Calculated properties

Compound; Space group; System; Functional; Calculated Eg (direct) [eV]; experimental value
mixed-valence perovskite CsAuBr3; -; -; GGA-PBE; 0.785; optical gap 1.6 eV (distorted perovskite, optical reflectivity)
NaSbTe2; R-3m; +2.4% uniaxial deformation along [0001]; GLLB-SC; 1.799; unstrained NaSbTe2 (alloy, Fm-3m): band gap 0.47 eV